First-principles data

Calculations on RuGe [Pm-3m] with PBE yield a cell parameter a of 3.036 angstrom, a mass density of 10.30 g/cm³ and a mean NN distance of 2.629 angstrom.
Calculations on Ta2GeTe [Imm2] (+3% biaxial strain in the (010) plane) with PBEsol yield a cell parameter a of 3.632 angstrom, a unit cell dimension b of 3.511 angstrom, a unit-cell parameter c of 12.27 angstrom, a mass density of 11.93 g/cm³, a mean NN distance of 2.669 angstrom and a distance from germanium to the closest atom in its first coordination shell of 2.612 angstrom.
With r2SCAN, we obtain for hexagonal Al₃C₄Hf₂ [P6₃/mmc] a cell parameter a of 3.324 angstrom, a unit-cell parameter c of 22.05 angstrom, a mass density of 7.647 g/cm³ and a mean NN distance of 2.095 angstrom.
Calculations on tetragonal Ag₇As₄Mn [P4̄2m] (external pressure of 1 GPa) with PBE yield a cell parameter a of 6.337 angstrom, a unit-cell parameter c of 6.196 angstrom, a mass density of 7.406 g/cm³, a mean NN distance of 2.561 angstrom and a mean radius of the first coordination shell around the silver site of 2.938 angstrom.
Calculations on CdHgAsCl [R3m] (at 1 GPa) with PBEsol yield a cell parameter a of 4.405 angstrom, a unit-cell parameter c of 20.28 angstrom, a mass density of 6.191 g/cm³, a mean NN distance of 2.594 angstrom and a mean distance d_avg of the 3 nearest atoms from the Hg site of 2.544 angstrom.
With PBEsol, we obtain for rhombohedral bismuth ferrite (BiFeO₃) [R3m] (external pressure of 2.5 GPa) a cell parameter a of 5.380 angstrom, a unit-cell parameter c of 6.775 angstrom, a mass density of 9.176 g/cm³, a mean NN distance of 1.977 angstrom and a mean distance d_avg of the 6 nearest atoms from the Fe site of 1.924 angstrom. In the lab, BiFeO3 (rhombohedral R3c) at ambient pressure shows a density of 8.33 g/cm³ (powder, X-ray density, XRD Rietveld).
With PBEsol, we obtain for Zr2CSn MAX phase [P63/mmc] a cell parameter a of 3.338 angstrom, a unit-cell parameter c of 14.58 angstrom, a mass density of 7.393 g/cm³ and a mean NN distance of 2.490 angstrom. In experiments on it, a = 3.358, c = 14.57 Å (211 MAX phase) and the density is 7.2 g/cm³ (theoretical density from lattice parameters).
Calculations on tetragonal AsBiCa₄ [I4mm] (external pressure of 0.5 GPa) with PBEsol yield a cell parameter a of 4.625 angstrom, a unit-cell parameter c of 16.25 angstrom, a mass density of 4.243 g/cm³, a mean NN distance of 3.061 angstrom, a distance from calcium to the closest atom in its first coordination shell of 3.000 angstrom and a longest center-to-vertex distance in the Ca coordination polyhedron of 3.848 angstrom.
With PBE+D3(BJ), we obtain for Mg2SbTe2 [P63/mmc] a cell parameter a of 4.402 angstrom, a unit-cell parameter c of 16.20 angstrom, a mass density of 5.198 g/cm³ and a mean NN distance of 2.864 angstrom.
Calculations on tetragonal MgSeSnTe [P4/mmm] (uniaxially strained by -1.5% along [110]) with PBE yield a cell parameter a of 4.201 angstrom, a unit-cell parameter c of 6.116 angstrom, a mass density of 5.378 g/cm³, a mean NN distance of 2.943 angstrom, a distance from magnesium to the closest atom in its first coordination shell of 2.943 angstrom and a longest center-to-vertex distance in the Mg coordination polyhedron of 3.058 angstrom.
Calculations on monoclinic CaGa₄O₇ [C2/c] with PBE yield a cell parameter a of 13.29 angstrom, a unit cell dimension b of 9.233 angstrom, a unit-cell parameter c of 5.688 angstrom, a mass density of 4.237 g/cm³, a mean NN distance of 1.891 angstrom and a lattice angle β of the conventional cell of 104.5 degrees.
With PBEsol, we obtain for trigonal CoPd [P3m1] (uniaxially strained by +1.5% along [11̄00]) a cell parameter a of 2.672 angstrom, a unit-cell parameter c of 16.73 angstrom, a mass density of 10.73 g/cm³, a mean NN distance of 2.536 angstrom, a distance from palladium to the closest atom in its first coordination shell of 2.572 angstrom and a longest center-to-vertex distance in the Pd coordination polyhedron of 2.816 angstrom.
With PBEsol, we obtain for tetragonal HfO₄Zr [P4/mmm] (external pressure of 15 GPa) a cell parameter a of 3.512 angstrom, a unit-cell parameter c of 4.967 angstrom, a mass density of 9.042 g/cm³, a mean NN distance of 2.149 angstrom, a distance from zirconium to the closest atom in its first coordination shell of 2.154 angstrom and a longest center-to-vertex distance in the Zr coordination polyhedron of 2.154 angstrom.
With r2SCAN, we obtain for hexagonal GeHfRh [P6̄2m] (biaxially strained by +1.5% in the (0001) plane) a cell parameter a of 6.670 angstrom, a unit-cell parameter c of 3.839 angstrom, a mass density of 11.92 g/cm³, a mean NN distance of 2.618 angstrom, a distance from germanium to the closest atom in its first coordination shell of 2.541 angstrom and a longest center-to-vertex distance in the Ge coordination polyhedron of 2.820 angstrom. Experimentally, unstrained GeHfRh (P-62m) has a = 6.591, c = 3.882 Å (X-ray powder diffraction).
Calculations on half-Heusler GeHfPt [F4̄3m] with PBEsol yield a cell parameter a of 6.106 angstrom, a mass density of 13.02 g/cm³ and a mean NN distance of 2.644 angstrom.
With PBE, we obtain for monoclinic O₉Pb₃SnTi₂ [Cm] (uniaxially strained by -1% along [001]) a cell parameter a of 11.19 angstrom, a unit cell dimension b of 5.485 angstrom, a unit-cell parameter c of 7.250 angstrom, a mass density of 7.472 g/cm³, a mean NN distance of 2.021 angstrom and a distance from titanium to the closest atom in its first coordination shell of 1.736 angstrom.